* lithium zirconium nitride (Li$_{2}$ZrN$_{2}$) in No. 164: r2SCAN conduction-band density of states effective mass 2.80 m0, lightest principal electron mass 0.58 m0, maximum directional electron effective mass 5.12 m0, energy of the next band above the CBM at the same k-point, relative to the CBM 3.15 eV, density of states effective mass of holes m$_{dh}$ 1.41 m0, effective hole mass m$_{h}$* along the direction of smallest mass 0.44 m0
* CrTeCl in No. 109: r2SCAN+rVV10 conduction-band density of states effective mass 1.33 m0, lightest principal electron mass 0.83 m0, maximum directional electron effective mass 0.93 m0, energy of the next band above the CBM at the same k-point, relative to the CBM 0.04 eV, density of states effective mass of holes m$_{dh}$ 1.55 m0, effective hole mass m$_{h}$* along the direction of smallest mass 1.29 m0
* HgInAlS$_{4}$ in No. 82: r2SCAN conduction-band density of states effective mass 0.23 m0, lightest principal electron mass 0.21 m0, maximum directional electron effective mass 0.30 m0, energy of the next band above the CBM at the same k-point, relative to the CBM 2.35 eV, density of states effective mass of holes m$_{dh}$ 5.55 m0, effective hole mass m$_{h}$* along the direction of smallest mass 1.42 m0
* YNaI4 in P2/m: r2SCAN conduction-band density of states effective mass 3.48 m0, lightest principal electron mass 0.35 m0, energy of the next band above the CBM at the same k-point, relative to the CBM 1.26 eV, density of states effective mass of holes m$_{dh}$ 3.22 m0, effective hole mass m$_{h}$* along the direction of smallest mass 0.59 m0, highest hole effective mass in any crystal direction 22.36 m0
* Ga$_{2}$GeI$_{8}$ in No. 12: r2SCAN conduction-band density of states effective mass 0.97 m0, lightest principal electron mass 0.40 m0, maximum directional electron effective mass 1.31 m0, energy of the next band above the CBM at the same k-point, relative to the CBM 0.45 eV, density of states effective mass of holes m$_{dh}$ 2.07 m0, effective hole mass m$_{h}$* along the direction of smallest mass 1.23 m0
* Cs$_{2}$AgGeCl$_{5}$ in No. 46: r2SCAN conduction-band density of states effective mass 1.68 m0, lightest principal electron mass 0.48 m0, maximum directional electron effective mass 1.55 m0, energy of the next band above the CBM at the same k-point, relative to the CBM 0.04 eV, density of states effective mass of holes m$_{dh}$ 6.78 m0, effective hole mass m$_{h}$* along the direction of smallest mass 1.26 m0
* TeI in C2/m: r2SCAN+D4 conduction-band density of states effective mass 0.58 m0, smallest splitting between the lowest and next conduction bands near the conduction band minimum 0.22 eV, lightest principal electron mass 0.14 m0, maximum directional electron effective mass 14.96 m0, energy of the next band above the CBM at the same k-point, relative to the CBM 0.29 eV, density of states effective mass of holes m$_{dh}$ 0.56 m0
* chalcopyrite cadmium germanium diarsenide: r2SCAN+D4 conduction-band density of states effective mass 0.03 m0, smallest splitting between the lowest and next conduction bands near the conduction band minimum 1.22 eV, lightest principal electron mass 0.02 m0, maximum directional electron effective mass 0.04 m0, energy of the next band above the CBM at the same k-point, relative to the CBM 1.31 eV, density of states effective mass of holes m$_{dh}$ 0.24 m0 [measured: electron mass = 0.035 m_e (chalcopyrite, 300 K)]
* Ca$_{3}$Sb$_{5}$AsO$_{18}$ in No. 150: r2SCAN conduction-band density of states effective mass 0.38 m0, lightest principal electron mass 0.39 m0, maximum directional electron effective mass 0.39 m0, energy of the next band above the CBM at the same k-point, relative to the CBM 2.43 eV, density of states effective mass of holes m$_{dh}$ 18.17 m0, effective hole mass m$_{h}$* along the direction of smallest mass 5.28 m0
* ZnTe in F-43m: r2SCAN+rVV10 conduction-band density of states effective mass 0.12 m0, lightest principal electron mass 0.12 m0, maximum directional electron effective mass 0.12 m0, energy of the next band above the CBM at the same k-point, relative to the CBM 2.93 eV, density of states effective mass of holes m$_{dh}$ 1.52 m0, effective hole mass m$_{h}$* along the direction of smallest mass 0.49 m0 [measured: electron mass = 0.13 m_e, hole mass = 0.6 m_e (300 K)]
* SmMnSbO in No. 129: r2SCAN conduction-band density of states effective mass 4.26 m0, lightest principal electron mass 2.31 m0, maximum directional electron effective mass 2.90 m0, energy of the next band above the CBM at the same k-point, relative to the CBM 0.00 eV, density of states effective mass of holes m$_{dh}$ 2.98 m0, effective hole mass m$_{h}$* along the direction of smallest mass 0.35 m0
* Li$_{2}$SrV$_{2}$O$_{7}$ in No. 139: r2SCAN conduction-band density of states effective mass 1.39 m0, lightest principal electron mass 0.27 m0, energy of the next band above the CBM at the same k-point, relative to the CBM 0.03 eV, density of states effective mass of holes m$_{dh}$ 4.98 m0, effective hole mass m$_{h}$* along the direction of smallest mass 1.43 m0, highest hole effective mass in any crystal direction 17.19 m0
* Ag4I3Cl in Pm-3m: r2SCAN+rVV10 conduction-band density of states effective mass 0.31 m0, lightest principal electron mass 0.31 m0, maximum directional electron effective mass 0.31 m0, energy of the next band above the CBM at the same k-point, relative to the CBM 0.73 eV, density of states effective mass of holes m$_{dh}$ 1.39 m0, effective hole mass m$_{h}$* along the direction of smallest mass 0.45 m0
* GaPSeS$_{3}$ in No. 14: r2SCAN+rVV10 conduction-band density of states effective mass 2.25 m0, lightest principal electron mass 0.91 m0, maximum directional electron effective mass 3.08 m0, energy of the next band above the CBM at the same k-point, relative to the CBM 0.22 eV, density of states effective mass of holes m$_{dh}$ 3.50 m0, effective hole mass m$_{h}$* along the direction of smallest mass 0.65 m0
* rhombohedral perovskite potassium metaniobate: r2SCAN conduction-band density of states effective mass 2.40 m0, lightest principal electron mass 0.91 m0, maximum directional electron effective mass 1.10 m0, energy of the next band above the CBM at the same k-point, relative to the CBM 0.00 eV, density of states effective mass of holes m$_{dh}$ 5.54 m0, effective hole mass m$_{h}$* along the direction of smallest mass 2.00 m0
* silicon monoarsenide (SiAs) in No. 194: r2SCAN+rVV10 conduction-band density of states effective mass 2.563 m0, lightest principal electron mass 0.254 m0, maximum directional electron effective mass 0.773 m0, energy of the next band above the CBM at the same k-point, relative to the CBM 0.02 eV, density of states effective mass of holes m$_{dh}$ 0.495 m0, effective hole mass m$_{h}$* along the direction of smallest mass 0.137 m0
* LiGaSi$_{2}$N$_{4}$ in No. 7: r2SCAN conduction-band density of states effective mass 0.38 m0, lightest principal electron mass 0.31 m0, maximum directional electron effective mass 0.45 m0, energy of the next band above the CBM at the same k-point, relative to the CBM 1.44 eV, density of states effective mass of holes m$_{dh}$ 4.08 m0, effective hole mass m$_{h}$* along the direction of smallest mass 1.08 m0
* Lu3Ag2AuO6 in C2/m: r2SCAN conduction-band density of states effective mass 0.69 m0, lightest principal electron mass 0.35 m0, maximum directional electron effective mass 1.06 m0, energy of the next band above the CBM at the same k-point, relative to the CBM 2.19 eV, density of states effective mass of holes m$_{dh}$ 3.18 m0, effective hole mass m$_{h}$* along the direction of smallest mass 0.73 m0
* Cd3(BO3)2 in C2/m: r2SCAN conduction-band density of states effective mass 0.41 m0, lightest principal electron mass 0.39 m0, maximum directional electron effective mass 0.46 m0, energy of the next band above the CBM at the same k-point, relative to the CBM 3.56 eV, density of states effective mass of holes m$_{dh}$ 2.71 m0, effective hole mass m$_{h}$* along the direction of smallest mass 1.06 m0
* Ag$_{2}$ZrTeO$_{6}$ in No. 148: r2SCAN conduction-band density of states effective mass 0.36 m0, lightest principal electron mass 0.36 m0, maximum directional electron effective mass 0.38 m0, energy of the next band above the CBM at the same k-point, relative to the CBM 2.06 eV, density of states effective mass of holes m$_{dh}$ 8.01 m0, effective hole mass m$_{h}$* along the direction of smallest mass 2.26 m0
* Rb$_{2}$SeCl$_{6}$ in No. 225: r2SCAN+rVV10 conduction-band density of states effective mass 1.36 m0, lightest principal electron mass 0.55 m0, maximum directional electron effective mass 0.55 m0, energy of the next band above the CBM at the same k-point, relative to the CBM 1.19 eV, density of states effective mass of holes m$_{dh}$ 8.94 m0, effective hole mass m$_{h}$* along the direction of smallest mass 2.27 m0
* OsGaAl in P4/nmm: r2SCAN+rVV10 conduction-band density of states effective mass 1.48 m0, lightest principal electron mass 0.46 m0, maximum directional electron effective mass 0.62 m0, energy of the next band above the CBM at the same k-point, relative to the CBM 1.90 eV, density of states effective mass of holes m$_{dh}$ 0.56 m0, effective hole mass m$_{h}$* along the direction of smallest mass 0.14 m0
* thallium antimony disulfide (TlSbS$_{2}$) in No. 8: r2SCAN conduction-band density of states effective mass 0.22 m0, lightest principal electron mass 0.18 m0, maximum directional electron effective mass 0.38 m0, energy of the next band above the CBM at the same k-point, relative to the CBM 1.48 eV, density of states effective mass of holes m$_{dh}$ 0.29 m0, effective hole mass m$_{h}$* along the direction of smallest mass 0.23 m0
* bulk Janus 3R-molybdenum sulfoselenide: r2SCAN+D4 conduction-band density of states effective mass 2.77 m0, smallest splitting between the lowest and next conduction bands near the conduction band minimum 0.74 eV, lightest principal electron mass 0.70 m0, maximum directional electron effective mass 0.81 m0, energy of the next band above the CBM at the same k-point, relative to the CBM 0.88 eV, density of states effective mass of holes m$_{dh}$ 0.85 m0